Computed values

monoclinic AgIn2SbTe2 in Cm, lead atom occupying an indium lattice site (Pb_{In}), site fraction 1/12 | PBEsol | substitution energy: 0.7 eV
rhombohedral LiLa2FeO6 in R-3, germanium atom occupying an oxygen lattice site (Ge_{O}), site fraction 1/24 | PBEsol (remark: not the ground state) | net spin moment of the cell: 14 μB | largest spin moment on one atom: 2.926 μB
orthorhombic CaPd6In6 in Immm | PBEsol | bulk modulus: 116 GPa
CaYPt2, (110)-oriented slab, roughly 10 angstroms thick, using the ordered phase's crystallographic axes, outermost calcium atoms replaced by cadmium | HISS | computed band gap: 0.0 eV
La2ZnPtO6 in P21/c | MACE-MPA-0+D3(BJ) (machine-learned potential) (remark: without LO-TO splitting) | top optical phonon: 588 cm-1
rhombohedral HfSn2S3Se3 in R3 | HSEsol (remark: doubtful) | hole mass (harmonic mean over directions): 0.391 m_e
ScZr5N6 in C2/m, (010) surface, 14.5 Å film | SevenNet-l3i5 (machine-learned potential) | surface energy: 2.3 J/m2
monoclinic Y6GaTe5 in C2/m, lanthanum atom occupying an yttrium lattice site (La_{Y}) (site 1 of 2), site fraction 1/18 | r2SCAN | lattice constant a: 7.549 Å | lattice constant b: 13.09 Å | lattice constant c: 7.544 Å | mean distance from the doped site to its 6 nearest neighbours: 3.191 Å | change in volume per atom: 0.877 %
ZrPd2Cu in I4/mmm, (100) surface, 3.9 Å film | BEEF-vdW | work function: 4.4 eV
tetragonal Ta2MoPd in P4/mmm, (1 1 0) surface, 11.4-Å-thick slab | LDA (remark: doubtful) | density of states within about 0.2 eV of the Fermi level: 0.739 states/eV per atom
MgSc3Zn in Cmcm, (001) surface, 9.4 Å film | HSE06 (remark: doubtful: it includes the strain energy of another functional's geometry) | surface energy: 1.1 J/m2
La2Au6Al in P-3m1 | r2SCAN | lattice constant a: 6.360 Å | lattice constant c: 5.569 Å
hexagonal Hf3GaN2 in P6_3/mmc | MACE-MPA-0 (machine-learned potential) | energy of formation: -1.3 eV/atom
trigonal molybdenum mononitride in P31c, arsenic atom occupying a molybdenum lattice site (As_{Mo}) (site 1 of 2), site fraction 1/24 | PBEsol | density of states within about 0.4 eV of the Fermi level: 0.420 states/eV per atom
Pd7Al3 in P-1, Hg substituting for Al (10-fold site), 1 in 9 | HSE06 | density of states within about 0.4 eV of the Fermi level: 0.231 states/eV per atom
rhombohedral gold oxychloride in R-3, hydrogen atom occupying an oxygen lattice site (H_{O}), site fraction 1/12 | PBEsol | net spin moment of the cell: 1 μB | largest spin moment on one atom: 0.169 μB
monoclinic ordered Ta0.75Nb0.25AsSe in C2 | AM05 (remark: doubtful: it includes the strain energy of another functional's geometry) | energy of mixing from TaAsSe and NbAsSe in the Immm structure: -1.494 meV/atom
BaWO4 in C2/c, Zn substituting for W, 1 in 4 | r²SCAN+rVV10 | net spin moment of the cell: 4 μB | largest spin moment on one atom: 0.836 μB
HfZrTi2N4 in P4mm, Nb substituting for Ti (site 2 of 2), 1 in 8 | AM05 (remark: doubtful: it includes the strain energy of another functional's geometry) | substitution energy: 1.4 eV
rhombohedral strontium stannate in R-3c, (11-20) surface, 11.5-Å-thick slab | HISS | ionization energy: 7.8 eV; vs lab value: SrSnO3 (Pnma): ionisation energy = 7.923 eV (film, 11 nm, in situ UPS)
triclinic Ti5Co2 in P-1, tantalum atom occupying a titanium lattice site (Ta_{Ti}) (12-fold site), site fraction 1/20 | LDA | density of states within about 0.4 eV of the Fermi level: 1.138 states/eV per atom
monoclinic YRuO4 in P2_1/c | PBEsol | density of states within about 0.4 eV of the Fermi level: 0.582 states/eV per atom
cubic ZnIn2 in Fm-3m, mercury atom occupying an indium lattice site (Hg_{In}), site fraction 1/16 | PBEsol (remark: doubtful) | density of states within about 0.4 eV of the Fermi level: 0.343 states/eV per atom
monoclinic Ca2Bi2SbPO8 in Cm | mBJ (remark: doubtful) | hole mass (harmonic mean over directions): 5.491 m_e
tetragonal ordered Mg0.2Cd0.8S in I-4m2, (1 0 0) surface, 8.2-Å-thick slab | r2SCAN | electron affinity: 4.0 eV
rhombohedral YAuO2 in R-3m | PBEsol (remark: without LO-TO splitting) | top optical phonon: 657 cm-1
Ag3CuAl3 in I4mm, (110) surface, 6.3 Å film | vdW-DF-cx (remark: doubtful) | density of states within about 0.2 eV of the Fermi level: 0.344 states/eV per atom
tetragonal Ra2MgF6 in I4/mmm, (1 0 0) surface, 8.2-Å-thick slab | PBEsol | surface energy: 0.5 J/m2
Ni5Ge in C2/m, (100) surface, 14.7 Å film | HISS (remark: doubtful: the run may have ended in a false, metastable or unconverged electronic or spin state) | density of states within about 0.2 eV of the Fermi level: 0.218 states/eV per atom | spin polarisation near the Fermi level: -5.10 % | largest spin moment on one atom: 0.864 μB
monoclinic GaAl2N3 in Cc | PBEsol | computed smallest direct gap: 3.211 eV; vs lab value: GaAl2N3 (alloy, P63mc): band gap = 4.87 eV (film, optical transmittance and reflectance)
monoclinic Hf3TaNb2C6 in C2/m | r²SCAN+SOC | density of states within about 0.4 eV of the Fermi level: 0.285 states/eV per atom
monoclinic Y3ScIn4N8 in Cm, neutral missing nitrogen atom (v_{N}) (next to 4 In and 2 Y), 32-atom cell, chemical potentials of the pure elements | r²SCAN+rVV10 | defect formation energy: 2.5 eV